First-principles data

compound; symmetry; case; theory; atomic volume [Å³/atom]; experiment
CuBS2; I-42d; -0.5% uniaxial strain along [110]; PET-OMat-S (machine-learned potential); 14.2; -
NbW3; Fm-3m; -; vdW-DF2; 17.4; -
Ag2In2TeSe3; C2; -; r²SCAN; 29.5; -
rock-salt tin(II) telluride; Fm-3m; under uniaxial strain of -1.5% in the [001] direction; HISS; 32.0; unstrained SnTe (Fm-3m): volume 31.55 Å³/atom (diffraction)
Hg3PClI2; Pm; -; HSE; 34.6; -
Rb4KH5; R-3m; -2% biaxial strain in the (0001) plane; r²SCAN; 25.4; -
InSe2; C2/m; -; optPBE-vdW; 27.7; -
MoCo; P4/mmm; (001) in-plane biaxial strain of +2%; DFT-LDA; 12.5; -
KNaPb2Br6; R3; under uniaxial strain of +0.8% in the [1-100] direction; r2SCAN+rVV10; 35.1; -
Rb4H2ClBr; P2/m; at 6 GPa; LAK; 25.5; -
rocksaline MgMoN2; -; (11-20) in-plane biaxial strain of +1.6%; GGA-PBEsol; 9.8; unstrained MgMoN2 (P63/mmc): volume 9.68 Å³/atom (298 K, diffraction)
Au2ZnSiSe4; I-4; -; PBEsol+D3(BJ); 22.7; -
GaAl2B2N5; R3m; -; GGA-PBEsol; 8.8; -
cubic PbMoO3; -; -; PET-OMat-S (machine-learned potential); 13.7; -
strontium dialuminate; C2/c; (001) in-plane biaxial strain of -1%; r²SCAN; 12.9; unstrained SrAl4O7 (C2/c): volume 13.03 Å³/atom (diffraction)
ordered Ge0.4Sn0.6; Imma; -; r²SCAN; 30.1; -
Hf2InN2; P2/m; -; rVV10; 17.0; -
Al2NP; R3m; -; PET-OMat-S (machine-learned potential); 15.2; -
LaPdSiN; P4/nmm; -; r2SCAN+SOC; 16.7; -
AgHg2GaS4; I-42m; -; r2SCAN+D3(BJ); 23.3; -
Mg2AuAg; Fm-3m; -; DFT-LDA; 16.7; -
La2MgO2; I4/mmm; -; r²SCAN; 24.5; -
Mg2LiCuV2O8; Amm2; -; r2SCAN+D3(BJ)-ATM; 10.7; -
TiW; P4/nmm; -; rSCAN; 16.3; -